{"formula": "polar orthorhombic hafnium dioxide", "sg": "Pca2₁, #29", "case": "+1% uniaxial strain along [100]", "expt.": "unstrained HfO2 (phase not stated): band gap = 5.68 eV", "xc": "CAM-B3LYP", "computed band gap [eV]": 9.28}
{"formula": "AuPt2Zn", "sg": "I-4m2", "case": "-1% biaxial strain in the (001) plane", "xc": "r²SCAN", "volume [Å³ per atom]": 15.4}
{"formula": "cubic VAu₃Se₄", "sg": "P-43m, #215", "case": "-0.75% biaxial strain in the (110) plane", "xc": "r²SCAN", "remark": "without LO-TO splitting", "top optical phonon [cm⁻¹]": 285}
{"formula": "monoclinic Cd₃SSe₂", "sg": "Cc, #9", "xc": "GAM", "energy of formation [eV per atom]": -0.54}
{"formula": "YPd2Sn", "sg": "Fm-3m", "case": "at 5 GPa", "expt.": "YPd2Sn (Fm-3m) at ambient pressure: volume = 18.96 Å³/atom (diffraction)", "xc": "PET-OMAD-S (machine-learned potential)", "volume [Å³ per atom]": 18.0}
{"formula": "trigonal GaInSc₂O₆", "sg": "P-3m1, #164", "case": "-2% uniaxial strain along [0001]", "xc": "MACE-MPA-0 (machine-learned potential)", "energy relative to the unstrained cell [meV/atom]": 3.251, "uniaxial stress, positive in tension [GPa]": -4.136}
{"formula": "trigonal AlCo₂Ge₂", "sg": "P-3m1, #164", "case": "-1% biaxial strain in the (0001) plane", "xc": "r²SCAN", "lowest optical phonon at the zone centre (negative if imaginary) [cm⁻¹]": 153.2}
{"formula": "tetragonal Ag₂Mn", "sg": "P4/nmm, #129", "case": "on the lattice of TiAg2", "xc": "HSE", "remark": "doubtful", "lowest optical phonon at the zone centre (negative if imaginary) [cm⁻¹]": 54.79}
{"formula": "orthorhombic Pd₂LaMgLi", "sg": "F222, #22", "xc": "LDA", "volume [Å³ per atom]": 19.2}
{"formula": "NaCl-type magnesium selenide", "case": "-3% uniaxial strain along [111]", "xc": "PET-OMAD-S (machine-learned potential)", "volume [Å³ per atom]": 19.9}
{"formula": "HfTiZn2", "sg": "P4mm", "xc": "GGA-PBEsol", "volume [Å³ per atom]": 16.4}
{"formula": "tetragonal AlCu₂Rh", "sg": "P4/mmm, #123", "xc": "r²SCAN", "energy of formation [eV per atom]": -0.46}
{"formula": "Ba2CuO2Br", "sg": "R-3m", "expt.": "a = 4.281, c = 29.417 Å (diffraction)", "xc": "r²SCAN", "lattice constant a [Å]": 4.302, "lattice constant c [Å]": 29.33, "density [g/cm³]": 4.770, "mean distance to the nearest neighbour [Å]": 2.334}
{"formula": "Nb2Mo2CN3", "sg": "Pm", "xc": "HSE", "remark": "doubtful: it includes the strain energy of another functional's geometry", "energy of formation [eV per atom]": -0.75}
{"formula": "elpasolite AlLiK₂H₆", "xc": "r²SCAN", "static permittivity": 9.0}
{"formula": "orthorhombic In₄RuFe₃Sc₄", "sg": "Imm2, #44", "xc": "BEEF-vdW", "remark": "doubtful: it includes the strain energy of another functional's geometry", "energy of mixing from ScRuIn and ScFeIn in the I4mm structure [meV/atom]": 9.288}